First-principles data

## Rb4CoVO6 (Amm2)
PBE+U results
formation energy: -1.92 eV/atom

## cubic BN
rev-vdW-DF2 results
νH: 0.118
Vickers hardness HV from an empirical formula: 57.32 GPa
longitudinal sound speed in the polycrystalline material: 15.91 km s⁻¹
polycrystalline transverse sound velocity: 10.47 km s⁻¹
Debye temperature ΘD from the average sound velocity: 1884 K
expt.: Poisson's ratio = 0.121 (cubic, 298 K, isotropic aggregate average from single-crystal elastic constants), Knoop hardness = 48 GPa (cubic, single crystal), longitudinal speed of sound = 16365 m/s (cubic, polycrystal, sintered single-phase compact), transverse speed of sound = 10780 m/s, or 10.78 km/s (zincblende, orientational average, from measured elastic moduli), Debye temperature = 1730 K (cubic, zinc blende)

## ordered AuCl₀.₅I₀.₅ (Amm2, #38)
PBE+D3(BJ) results
remark: without LO-TO splitting
highest Γ-point phonon frequency: 231 cm-1

## B20 CoSi, -4.5% biaxial strain in the (001) plane, other dimensions held
PET-OMat-S+D3(BJ) (machine-learned potential) results
strain energy: 84.79 meV per atom
mean in-plane stress σ∥ (positive = tensile): -32.54 GPa

## NbKO₃ (Pm3̄m, #221), +2% biaxial strain in the (001) plane, other dimensions held
MACE-MPA-0 (machine-learned potential) results
remark: without LO-TO splitting
highest Γ-point phonon frequency: 433 cm-1
expt.: unstrained NbKO3 (cubic, Pm-3m): highest zone-centre phonon = 815 cm⁻¹ (1180 K, LO3 mode, IR reflectance)

## skippenite (Bi₂Se₂Te), -0.8% uniaxial strain along [11-20]
GFN1-xTB (tight binding) results
mean atomic volume: 27.2 Å3/atom
expt.: unstrained Bi2Se2Te (R-3m): volume = 29.43 Å³/atom (diffraction)

## ordered Mg₀.₅Zn₀.₅O (P3m1, #156)
GW (G₀W₀@PBE) results
computed E_gap: 3.56 eV
expt.: Mg0.5Zn0.5O (alloy): band gap = 4.5 eV (film, metastable solid solution)

## ordered Cd₀.₇₅Zn₀.₂₅Se (Pc, #7)
PET-OMAD-S+D3(BJ) (machine-learned potential) results
mean atomic volume: 25.7 Å3/atom

## NiPtCoFe (Pmmm, #47)
r2SCAN meta-GGA results
net magnetization: 1.48 μ_B/atom
expt.: NiPtCoFe (alloy, Fm-3m): saturation moment per atom = 1.452 μB (50 K, isothermal magnetization)

## ordered Cd₀.₅Zn₀.₅Te (P3m1, #156), at 6 GPa
PBE+D3+SOC results
hole effective mass (harmonic mean over directions): 0.210 m_e

## WTaS₄ (P6̄m2, #187)
optB88-vdW results
remark: doubtful: it includes the strain energy of another functional's geometry
formation energy: -1.13 eV/atom

## Sr4Co2In2O9 (Fmmm)
r2SCAN meta-GGA results
maximum local spin moment: 2.480 μ_B

## ordered Ge₀.₅Sn₀.₅O (P4mm, #99)
rev-vdW-DF2 results
formation energy: -1.33 eV/atom

## TaNb2N3 (Amm2), +1.5% uniaxial strain along [100]
DFT (PBEsol) results
unit-cell parameter a: 2.905 Å
b-axis lattice constant: 2.924 Å
unit-cell parameter c: 15.19 Å
D_calc: 10.52 g/cm3
mean nearest-neighbour distance: 2.220 Å
minimum distance from N to its nearest neighbors: 2.211 Å

## CuLiH₂ (P4/mmm, #123)
MACE-MPA-0 (machine-learned potential) results
bulk modulus B: 68 GPa

## SnTiSr₂O₆ (P4/mmm, #123), +3.38% shear strain between [001] and [100]
DFT (PBEsol) results
computed E_gap: 2.89 eV

## ordered NiGe₀.₅Si₀.₅ (Pmm2, #25)
DFT (PBE) results
unit-cell parameter a: 3.185 Å
b-axis lattice constant: 3.284 Å
unit-cell parameter c: 4.804 Å
D_calc: 7.207 g/cm3
mean nearest-neighbour distance: 2.368 Å
minimum distance from Si to its nearest neighbors: 2.337 Å

## wurtzite AlAs (P63mc), on the lattice of GaAs
GFN1-xTB (tight binding) results
lowest optical phonon frequency at Γ (imaginary shown as negative): 55.38 cm-1

## SnHfS₄ (P3̄m1, #164)
PBE+D3(BJ) results
bulk modulus B: 38 GPa

## Ga₃InSe₂S₂ (P3m1, #156), +3.6% biaxial strain in the (10-10) plane
DFT-LDA results
electron band mass: 0.13 m_e

## NbV₂TiO₈ (Immm, #71)
DFT-LDA results
electronic DOS in a window of about ±0.4 eV centered on the Fermi energy: 0.502 states/eV per atom
DOS spin polarization near EF: 75.65 %
maximum local spin moment: 1.208 μ_B

## GeSi9 (R3m)
GFN1-xTB (tight binding) results
remark: without LO-TO splitting
highest Γ-point phonon frequency: 444 cm-1

## Pt2NiAg2Cu7 (Pmm2)
EAM (force field) results
mean atomic volume: 12.9 Å3/atom

## CuLa₄LiO₈ (Cmmm, #65)
DFT-LDA results
electron band mass: 2.88 m_e